PdSe2 [Pa-3] was studied in GGA-PBEsol, where its volume equals 19 Å³/atom. In the lab, PdSe2 (Pbca) shows a volume of 21.20 Å³/atom (diffraction).

Within GGA-PBEsol, K2CdGeSe3S [Cmm2, orthorhombic] is found to have a volume of 26 Å³/atom.

Within r²SCAN, Ir2VAl [Fm-3m, cubic] (on the lattice of Mn2VAl) is found to have a density of states within about 0.2 eV of the Fermi level of 0.843 states/eV per atom, a mean Fermi velocity of 1.548 10⁵ m/s, a spin polarisation near the Fermi level of 94.47 % and a largest spin moment on one atom of 1.571 μB.

Within GGA-PBEsol, V7Mo [P4/mmm, tetragonal] (on the lattice of Nb7Mo) is found to have a density of states within about 0.2 eV of the Fermi level of 2.125 states/eV per atom.

PbCr2O5 [P21/m] was studied in HSEsol (remark: not the ground state), where its magnetic moment equals 0.0 μB/atom.

Within r²SCANh, GeSb4Se7 [P-3m1, trigonal] (remark: doubtful) is found to have a computed smallest direct gap of 0.508 eV.

Sr2SnIrO6 [C2/m, monoclinic] was studied in r²SCAN, where its formation energy equals -2.1 eV/atom.

Within PBEsol+SOC, MnFeGe2 [P4/mmm, tetragonal] is found to have a magnetic moment of 0.2 μB/atom.

Within GGA-PBEsol, K2MnBr4 [I4/mmm, tetragonal] (on the lattice of Rb2MnBr4) is found to have an elastic constant C44 of 5.68 GPa, a largest spin moment on one atom of 4.491 μB, a Poisson's ratio (Hill average) of 0.272, a longitudinal speed of sound in a polycrystal of 2.739 km/s, a transverse speed of sound in a polycrystal of 1.532 km/s and an elastic Debye temperature of 157.8 K.

TaMnRh2 [P4/mmm, tetragonal] was studied in SevenNet-l3i5 (machine-learned potential) (remark: doubtful: it relaxed to a cell whose proportions differ from the given one's by over 8%), where its formation energy equals -0.4 eV/atom.

CrV2CN2 [Fmmm] (+0.5% biaxial strain in the (001) plane) was studied in BEEF-vdW, where its magnetic moment equals 0.0 μB/atom.

Within PBEsol+D3(BJ), SrHg4Ge3 [P4/mmm, tetragonal] is found to have a computed band gap of 0.0 eV.

Within r²SCAN, SnCd4S2Te3 [I4mm, tetragonal] (on the lattice of SnGe4S2Te3) is found to have a density of states within about 0.2 eV of the Fermi level of 0.186 states/eV per atom.

Within r²SCAN+D3(BJ), tin ditelluride (SnTe2) [P6_3mc, hexagonal] (-3% uniaxial strain along [0001]) is found to have a volume of 31 Å³/atom.

Within HSE, LiTiPb2O6 [R3, rhombohedral] (remark: doubtful: it includes the strain energy of another functional's geometry) is found to have a formation energy of -1.7 eV/atom.

Within GGA-PBEsol, orthorhombic SrSnO3 [Pnma] (+1.8% shear strain between [001] and [010]) is found to have an electron effective mass of 0.40 m_e.

ScAgGa [P-6m2, hexagonal] was studied in AM05, where its density of states within about 0.2 eV of the Fermi level equals 0.736 states/eV per atom and its mean Fermi velocity equals 4.291 10⁵ m/s.

C34H22S4 [C2/m, monoclinic] was studied in SCC-DFTB+LJ (tight binding) (remark: doubtful: the cell may not be fully relaxed), where its hole mass (harmonic mean over directions) equals 4.333 m_e.

Mg2Ta2O7 [C2/m, monoclinic] (-1.5% uniaxial strain along [100]) was studied in HSE06+BSE, where its median energy of the optical transitions equals 9.026 eV.

Ni2Cu [P-3m1, trigonal] (+0.75% biaxial strain in the (0001) plane) was studied in GGA-PBEsol, where its strain normal to the (0001) plane equals -0.477 %.

Si5Se6 [C2/m, monoclinic] was studied in GGA-PBEsol, where its density of states within about 0.4 eV of the Fermi level equals 0.338 states/eV per atom.

Within optB88-vdW, TiMnTe4 [C2/m, monoclinic] (at 4 GPa) is found to have a magnetic moment of 0.5 μB/atom.

TiCo [Pm-3m] (-3.6% uniaxial strain along [111]) was studied in HSE12s (remark: doubtful), where its computed band gap equals 0.0 eV. When unstrained TiCo (Pm-3m) is measured, the band gap is 0 eV (a metal, no gap).

Within mBEEF, Au2CuGa4 [C2/m, monoclinic] (at 1 GPa) is found to have a density of states within about 0.2 eV of the Fermi level of 0.309 states/eV per atom.